DFT results

At the SevenNet-l3i5 (machine-learned potential) level, cesium bismuth fluoride (CsBiF<sub>4</sub>) in P4/mmm shows a lowest optical phonon frequency at Γ (imaginary shown as negative) of -68.60 cm^-1.

In the lab, Fe2CoGa (Fm-3m) shows a volume of 11.99 Å³/atom (diffraction). At the HSE06 level, Fe2CoGa in F-43m shows an atomic volume of 13 Å³ per atom.

According to PBEsol on HSE06 bands+SOC, BaCa<sub>2</sub>PAs in P4mm has a direction-averaged μ<sub>e</sub> at room temperature of 68.84 cm²/Vs, a mobility of electrons within the basal plane at room temperature of 69.56 cm²/Vs and a c-axis electron mobility μ<sub>n</sub> (300 K) of 67.40 cm²/Vs.

At the HSE06 level, copper gallium bismuth selenide (CuGa<sub>3</sub>Bi<sub>2</sub>Se<sub>2</sub>) in P-4m2 (remark: without LO-TO splitting) shows a maximum zone-center phonon frequency (no LO-TO splitting) of 233 cm^-1.